DFT results

With DFT (PBEsol), we obtain for GaAlN2 in Pmc21 a static relative permittivity of 9. Calculations on PtPd in P4/mmm (at the lattice parameters of PtAu) with DFT (PBE) yield a DOS near EF (about ±0.2 eV) of 2.193 states/eV per atom, an arithmetic mean of the Voigt and Reuss shear moduli of 34.81 GPa, a Young's modulus (Voigt–Reuss–Hill average) of 95.78 GPa, a C11 of 215.4 GPa, a C12 of 78.01 GPa and a C13 of 105.2 GPa. With DFT (PBE), we obtain for ZrNiSb in Pnma an average volume per atom of 18 Å3/atom. Calculations on ordered Hf0.5Ti0.5O2 in Pc (-1.5% strain applied along the [001] axis) with DFT (PBEsol) yield an average volume per atom of 10 Å3/atom. Calculations on Ag2Cu2TeO6 in C2/m (at the lattice parameters of Na2Cu2TeO6) with PBE0 yield a net magnetic moment μ of 0.0 μ_B/atom. With DFT (PBE), we obtain for CuCrO2 in C2/m an average volume per atom of 11 Å3/atom. Experimentally, CuCrO2 (R-3m) has a volume of 10.91 Å³/atom (diffraction). Calculations on Al3PAs2 in P3m1 (under biaxial strain of +1% in the (0001) plane, other dimensions fixed) with PET-MAD-S 1.6 (machine-learned potential) yield an E(ε) − E(0) of 2.412 meV per atom and a mean in-plane stress σ∥ (positive = tensile) of 1.713 GPa. Calculations on MoO3 in Cmcm with r2SCAN+rVV10 (remark: doubtful: it includes the strain energy of another functional's geometry) yield a ΔE (vs. P21/m phase) of 22.25 meV per atom. Calculations on Mg2Bi in Fm-3m with MACE-MPA-0 (machine-learned potential) (remark: without LO-TO splitting) yield a highest-frequency Γ mode without LO–TO splitting of 152 cm^-1. With r2SCAN+rVV10, we obtain for PtTe2 in P-3m1 (remark: doubtful) an average electron speed at the Fermi level of 5.269 10⁵ m/s. With PBE+D3(BJ), we obtain for 2H-WSe2 (biaxial ε∥ = +3.6%, (0001) plane) (remark: without LO-TO splitting) a highest-frequency Γ mode without LO–TO splitting of 295 cm^-1. As measured, unstrained WSe2 (P63/mmc) has a highest zone-centre phonon of 310 cm⁻¹ (resonant Raman scattering). Calculations on ordered Mg0.5Zn0.5Li3 in P4/mmm with LAK yield a theoretical band-gap energy of 0.0 eV. Calculations on ordered Cd0.5Zn0.5O in P3m1 (+3% [0001]/[1-100] shear strain) with MACE-MPA-0 (machine-learned potential) yield an E(ε) − E(0) of 0.728 meV per atom and a shear stress τ of 0.531 GPa. Calculations on CuGaTi2O6 in R3 (-0.8% strain applied along the [1-100] axis) with DFT (PBE) (remark: doubtful) yield an effective mass of electrons of 2.73 m_0. With HSE06@PBE, we obtain for ordered Ga0.625Al0.375As in P3m1 (P3m1 configuration, 38% heteroatomic pairs) a theoretical band-gap energy of 1.2 eV. With MACE-MPA-0 (machine-learned potential), we obtain for YAlO3 in Imma (biaxial ε∥ = -2%, (001) plane) an average volume per atom of 10 Å3/atom. In experiments on unstrained YAlO3 (P63/mmc), the volume is 12.34 Å³/atom (diffraction). With PET-OMAD-S (machine-learned potential), we obtain for In5Ga3P3Sb5 in Pm an arithmetic mean of the Voigt and Reuss shear moduli of 22.61 GPa, a Young's modulus (Voigt–Reuss–Hill average) of 59.04 GPa, a Poisson's ratio (Voigt–Reuss–Hill average) of 0.305, a calculated Vickers hardness (empirical relation) of 3.415 GPa, a vL (polycrystal) of 3.873 km/s and a transverse acoustic velocity vT in polycrystalline form of 2.050 km/s. Calculations on BaSrHfZrO6 in F-43m with DFT (PBEsol) yield an effective mass of electrons of 0.48 m_0. Calculations on MnAl2Te4 in Fmm2 with DFT (PBEsol) yield a maximum distance from Te to its first-shell neighbors of 2.670 Å. Calculations on ZrHfO4 in P-4m2 with DFT (PBE) yield an enthalpy of formation of -3.4 eV/atom. With DFT (PBEsol), we obtain for Zr4MoC5 in R-3m a DOS near EF (about ±0.2 eV) of 0.249 states/eV per atom. Calculations on BiP3 in R-3m (at a pressure of 2 GPa) with PBEsol+D3(BJ) yield a DOS near EF (about ±0.2 eV) of 0.285 states/eV per atom. With PET-OMat-S (machine-learned potential), we obtain for Fe6PtPd in P4/mmm a compression modulus of 125 GPa. With MEAM (force field), we obtain for rock-salt TiN in Fm-3m (+3% biaxial strain in the (001) plane) (remark: without LO-TO splitting) a highest-frequency Γ mode without LO–TO splitting of 606 cm^-1. With DFT (LDA), we obtain for TaSe2 in P63/mmc (+1.5% biaxial strain in the (0001) plane, other dimensions held) a DOS near EF (about ±0.2 eV) of 0.842 states/eV per atom. Calculations on MgHgS2 in R3m with DFT (PBE) (remark: doubtful) yield a lattice constant c of 20.12 Å. Calculations on orthorhombic SrSnO3 in Pnma (at a pressure of 2.5 GPa) with PET-MAD-S 1.6 (machine-learned potential) yield an enthalpy relative to the Pm-3m phase of -37.44 meV per atom. With PBEsol+U, we obtain for TiSiO4 in Cmmm an effective mass of electrons of 0.89 m_0. With DFT (PBEsol), we obtain for GaAlAsSb in R3m an enthalpy of formation of -0.2 eV/atom. Calculations on ZrPtS4 in P2/m with PBE+rVV10L yield a hole effective mass (harmonic mean over directions) of 0.511 m_0. Calculations on ordered Mo0.5W0.5S2 in C2/m (under biaxial strain of +1% in the (100) plane, other dimensions fixed) with GFN1-xTB (tight binding) yield an effective mass of electrons of 0.76 m_0. With DFT (LDA), we obtain for GaAlNAs in P3m1 a DOS near EF (about ±0.2 eV) of 0.143 states/eV per atom.